{"compound": "PtS3SeTi", "space_group": "P3m1", "system": "-1.6% biaxial strain in the (0001) plane", "method": "DFT-LDA", "density of states N(E) averaged over approximately E_F ± 0.2 eV [states/eV per atom]": 0.283, "energy relative to the unstrained structure [meV per atom]": 5.418, "mean in-plane stress σ_∥ (positive = tensile) [GPa]": -2.933}
{"compound": "GeLaNi", "space_group": "P-6m2", "method": "DFT (PBEsol)", "orientation-averaged ρλ product [10⁻¹⁶ Ω m²]": 12.34, "ab-plane ρ × λ [10⁻¹⁶ Ω m²]": 9.931, "(ρλ)_c [10⁻¹⁶ Ω m²]": 23.93, "Voigt-Reuss-Hill Poisson ratio ν_VRH": 0.393, "isotropic aggregate V_P [km/s]": 4.131, "transverse acoustic velocity v_T in polycrystalline form [km/s]": 1.738}
{"compound": "Bi2SSeTe", "space_group": "Cm", "method": "r2SCAN0+SOC", "remark": "doubtful: it includes the strain energy of another functional's geometry", "Bi2Se2Te–Bi2S2Te mixing energy (R-3m endmembers as reference) [meV per atom]": 0.704}
{"compound": "CuHfNiRh", "space_group": "Pmmm", "system": "-1.6% biaxial strain in the (001) plane", "method": "r2SCAN meta-GGA", "remark": "without LO-TO splitting", "highest-frequency Γ mode without LO–TO splitting [cm⁻¹]": 242}
{"compound": "Al2As2In3P3", "space_group": "R3m", "system": "at 1.5 GPa", "method": "DFT (PBEsol)", "average volume per atom [A^3/atom]": 23.8}
{"compound": "Ba2NP2Sc2", "space_group": "I4/mmm", "method": "HSE06 hybrid DFT", "remark": "doubtful: it includes the strain energy of another functional's geometry", "E_f [eV/atom]": -1.45}
{"compound": "CaCuGa2Si", "space_group": "Imm2", "method": "DFT (PBEsol)", "isotropic aggregate V_P [km/s]": 5.203, "transverse acoustic velocity v_T in polycrystalline form [km/s]": 2.971, "Θ_D (elastic) [K]": 380.0}
{"compound": "Cl6InScTl2", "space_group": "R3", "system": "-1.5% uniaxial strain along [1-100]", "method": "DFT (PBEsol)", "lowest optical phonon frequency at Γ (imaginary shown as negative) [cm⁻¹]": 32.25, "relative permittivity ε_r (electronic contribution, averaged over directions)": 4.092, "orientationally averaged refractive index in the long-wavelength limit": 2.023}
{"compound": "AgNi3", "space_group": "C2/m", "method": "DFT (PBEsol)", "remark": "doubtful: it relaxed to a cell whose proportions differ from the given one's by over 8%", "density of states N(E) averaged over approximately E_F ± 0.4 eV [states/eV per atom]": 1.327, "spin polarisation of the electronic states near the Fermi level [%]": -62.37, "max. Γ phonon freq. (computed cell) [cm⁻¹]": 287.8, "largest on-site spin moment [μ_B]": 0.697}
{"compound": "WC-type molybdenum phosphide", "expt.": "bulk modulus = 213 GPa (WC-type hexagonal, powder, 300 K, high-pressure synchrotron XRD)", "method": "DFT (PBEsol)", "bulk modulus B_0 [GPa]": 238}
{"compound": "MgS2Zn", "space_group": "R3m", "method": "DSH", "calculated band gap E_g [eV]": 4.39}
{"compound": "Br4CdLi2", "space_group": "P-42m", "method": "PBEsol+U+D3(BJ)-ATM", "ε(0)": 5.6}
{"compound": "CsInBr2", "space_group": "R-3m", "system": "+2.25% biaxial strain in the (0001) plane, other dimensions held", "method": "B1WC", "calculated minimum direct band gap [eV]": 3.797, "energy relative to the unstrained structure [meV per atom]": 3.754, "mean in-plane stress σ_∥ (positive = tensile) [GPa]": 0.704}
{"compound": "AsGa8P7", "space_group": "F-43m", "method": "r2SCAN meta-GGA", "average volume per atom [A^3/atom]": 20.5}
{"compound": "Cu2SbTe", "space_group": "P-6m2", "method": "r2SCAN meta-GGA", "bulk resistivity at room temperature [uOhm cm]": 15.1}
{"compound": "zinc metavanadate", "space_group": "Amm2", "system": "-1% biaxial strain in the (001) plane", "expt.": "unstrained ZnV2O6 (C2): volume = 11.07 Å³/atom (diffraction)", "method": "DFT (PBEsol)", "average volume per atom [A^3/atom]": 14.7}